Simulation summary

## LaPdAlGa (C2/m), 2 + 2 superlattice
PBEsol results
volume: 21.0 Å³/atom

## ZrTe (P-6m2)
PBEsol results
volume: 23.3 Å³/atom
lab value: volume 23.68 Å³/atom (diffraction)

## CoGaGe (#62)
BEEF-vdW results
volume: 15.3 Å³/atom

## HfCuGa (#194)
OFR2 results
volume: 15.6 Å³/atom

## ordered Cd0.5Hg0.5Se (#115), (1+1) SL
CHGNet 0.3.0 (machine-learned potential) results
volume: 30.3 Å³/atom

## LuNi2Sb (P63/mmc)
r2SCAN results
volume: 16.7 Å³/atom

## K6OSe2 (#164)
r2SCAN results
volume: 28.6 Å³/atom

## CrB-type YGe (Cmcm)
mBEEF results
volume: 22.6 Å³/atom